DFT results

Pb8Mg2Te5SSe4 in Amm2 | r2SCANh | calculated E_gap: 0.98 eV
ScPtNiGa in P63mc, (11-20) surface, 10.4 Å film | SOGGA (remark: doubtful: it includes the strain energy of another functional's geometry) | surface energy: 1.78 J/m^2
pilsenite (Bi4Te3) in R-3m, (11-20) surface, 9.0 Å film | PBEsol | surface energy: 0.47 J/m^2
TiO2 in Pnma, (001) face, 4.5 Å slab | PBEsol | IP: 6.43 eV [experiment: TiO2 (P42/mnm): ionisation energy 7.57 eV (single crystal, (001) face, UPS work function plus XPS valence-band edge)]
Mg2LaAs2 in P-3m1 | r2SCAN+SOC | DOS within ~0.2 eV of E_F: 0.360 states/eV per atom
body-centered cubic V | PBEsol | volume per atom: 13.0 Å³ per atom [experiment: volume 13.88 Å³/atom (diffraction)]
BaAuGe2 in Cmcm, (001) face, 8.9 Å slab | r2SCAN | E_vac − E_F: 3.43 eV
Ca3MgN in Pm-3m | r2SCAN+rVV10 | DOS within ~0.4 eV of E_F: 0.631 states/eV per atom
ordered Sr0.5Ca0.5O in P4/mmm, (110) face, 22.3 Å slab | PET-MAD-S 1.6 (machine-learned potential) | surface energy: 0.61 J/m^2
Y3InO6 in R-3, Ti_Y center, 1 out of 12 | AK13 | total spin moment m_s of the cell: 0.999 μ_B | highest spin moment of any atom: 0.940 μ_B
As4Se3O4 in Amm2 | r2SCAN (remark: doubtful) | ΔE_f: -0.39 eV/atom
bct Sn in I4/mmm, (001) face, 11.8 Å slab | r2SCAN | surface energy: 0.34 J/m^2 [experiment: Sn (I41/amd): mean surface energy 0.685 J/m² (solid-vapour, at the melting point)]
Ga7Te10 in R32, Cr_Te center (site 5 of 5), 1 out of 20 | r2SCAN | total spin moment m_s of the cell: 4 μ_B | highest spin moment of any atom: 4.028 μ_B
Fe3Si in P4/mmm, V_Si^0 center, 32-site supercell, μ_Fe at the Fe-rich limit | optPBE-vdW (remark: doubtful: it includes the strain energy of another functional's geometry) | E_f: 2.10 eV
Ba2TiMoO6 in I4/mmm, B_i^0 center, 30-atom host supercell | HSE06 | DOS within ~0.4 eV of E_F: 0.339 states/eV per atom
In3Al2P3Sb2 in Cm | PET-MAD-S 1.6 (machine-learned potential) | volume per atom: 26.7 Å³ per atom
Z phase (NbCrN), V_Nb^0 center, 24-atom host supercell | AM05 | DOS within ~0.4 eV of E_F: 0.461 states/eV per atom
NiBiTe in Pmn2_1, (110) face, 12.7 Å slab | HSEsol (remark: doubtful: it includes the strain energy of another functional's geometry) | surface energy: 0.52 J/m^2
YRhPt2 in P4/mmm, V_Pt^0 center, 32-atom host supercell, chemical potentials taken from the elemental phases | r2SCAN | E_f: 2.02 eV
Rb2NaRhCl6 in P-3m1, (11-20) face, 10.4 Å slab | HSEsol | IP: 6.99 eV
Sc2S in P4/nmm, O_i^0 center, 24-site supercell, μ_S at the S-rich limit | r2SCAN+D3(BJ) | E_f: -5.88 eV
SnCdSe2 in P4/mmm, Ga_Cd center, 1 out of 8 | PET-MAD-S 1.6 (machine-learned potential) | energy of substitution: 0.43 eV
FeSn4 in P4/mcc | r2SCAN (remark: doubtful) | DOS within ~0.2 eV of E_F: 0.334 states/eV per atom
Cu2InGaSe4 in I-4 | r2SCAN | volume per atom: 25.2 Å³ per atom
Heusler ScAu2Al, Al_Sc^0 center, 32-atom host supercell | r2SCAN | average outward relaxation of the first-neighbor shell around the defect: -0.182 Å | largest displacement magnitude among host-lattice atoms: 0.182 Å
LiAgF2 in P4/mmm | optB88-vdW | energy of mixing ΔE_mix (reference states: LiF and AgF, both in space group Fm-3m): 211.6 meV atom⁻¹
Ti2InN in R3m | PET-MAD-S 1.6 (machine-learned potential) | ΔE_f: -1.23 eV/atom
Y2Pd6P3 in P31m, Hf_Y center, 1 out of 6 | HISS | DOS within ~0.4 eV of E_F: 0.366 states/eV per atom
Ti4MoC4N in R-3m, H_i^0 center, 40-atom host supercell, chemical potentials taken from the elemental phases | r2SCAN | E_f: 1.28 eV
ordered In0.75Al0.25As in P3m1, (11-20) face, 4.2 Å slab | r2SCAN+rVV10 | surface energy: 0.58 J/m^2
Pd3In2As in Cmc2_1, (100) face, 11.6 Å slab | HISS (remark: doubtful: it includes the strain energy of another functional's geometry) | surface energy: 1.13 J/m^2
Mg2CuAl in P4mm | MACE-MPA-0 (machine-learned potential) | ΔE_f: -0.07 eV/atom